{"compound": "AlGaIn6N6Sb2", "space_group": "Cm", "system": "using the AlGaIn6N6As2 cell parameters", "method": "SG4", "calculated bandgap [eV]": 0.00}
{"compound": "WO2", "space_group": "Pbcn", "system": "on the lattice of SnO2", "method": "PBEsol", "power reflection coefficient at 589 nm [%]": 47.17, "refractive index at a wavelength of 589 nm": 2.655, "extinction coefficient at 589 nm": 2.596, "refractive index at a wavelength of 193 nm": 2.010, "extinction coefficient at 193 nm": 1.093}
{"compound": "Ag2ZnGa2S5", "space_group": "Cm", "system": "(001)-plane biaxial strain: -0.5%", "method": "r2SCAN", "conduction-band effective mass [m_e]": 0.18}
{"compound": "dimagnesium silicate", "space_group": "P-3m1", "system": "-2.4% biaxial strain parallel to (0001), zero out-of-plane strain", "experimental value": "unstrained Mg2SiO4 (Pnma): optical gap 8.4 eV (optical absorption and reflectivity)", "method": "PBEsol", "calculated bandgap [eV]": 4.96}
{"compound": "CoGa2", "space_group": "Fddd", "method": "MACE-MPA-0 (machine-learned potential)", "shear modulus (VRH average) [GPa]": 52.76, "isotropic Young's modulus in the Voigt–Reuss–Hill (VRH) scheme [GPa]": 136.2, "Poisson's ratio (Voigt–Reuss–Hill average)": 0.291, "longitudinal sound velocity v_l (polycrystalline) [km/s]": 4.783, "v_t (polycrystal) [km/s]": 2.599, "Debye characteristic temperature from elastic data [K]": 357.7}
{"compound": "Ni7AgIn4", "space_group": "Imm2", "system": "at 2.5 GPa", "method": "r2SCAN", "average DOS within approximately ±0.4 eV of the Fermi level [states/eV per atom]": 0.656}
{"compound": "Ca8Pd5AuZn2", "space_group": "Fmm2", "system": "Fmm2 ordering, 50% unlike pairs", "method": "SevenNet-l3i5 (machine-learned potential)", "total energy with respect to the Fmm2 configuration with 33% unlike-atom pairs [meV/atom]": 10.43}
{"compound": "VSn4", "space_group": "I-42m", "method": "r2SCAN", "remark": "doubtful", "largest on-site spin moment [μB]": 1.947}
{"compound": "AlTa3C4", "space_group": "C2/m", "method": "PBEsol", "average DOS within approximately ±0.2 eV of the Fermi level [states/eV per atom]": 0.248}
{"compound": "NbRhCo4", "space_group": "F-43m", "system": "tetrahedral spin order", "method": "AM05", "average DOS within approximately ±0.2 eV of the Fermi level [states/eV per atom]": 2.321, "largest on-site spin moment [μB]": 0.003, "energy referenced to the solution from a parallel initial spin alignment [meV per Co atom]": 63.51}
{"compound": "zinc-blende boron nitride", "system": "+2% biaxial strain parallel to (111), zero out-of-plane strain", "experimental value": "BN (hexagonal (layered), P63/mmc): smallest direct gap 6.42 eV (film, 300 K, photocurrent excitation spectroscopy)", "method": "PBE0", "calculated minimum direct band gap [eV]": 10.87}
{"compound": "L12 Fe3Pt", "space_group": "Pm-3m", "system": "-0.5% biaxial strain in the (111) plane", "experimental value": "unstrained Fe3Pt (Pm-3m): ordered moment 2.7 μB (for Fe)", "method": "LDA", "average DOS within approximately ±0.2 eV of the Fermi level [states/eV per atom]": 1.304, "mean Fermi velocity ⟨v_F⟩ [10⁵ m/s]": 2.848, "spin polarisation near the Fermi level [%]": -36.64, "largest on-site spin moment [μB]": 2.610}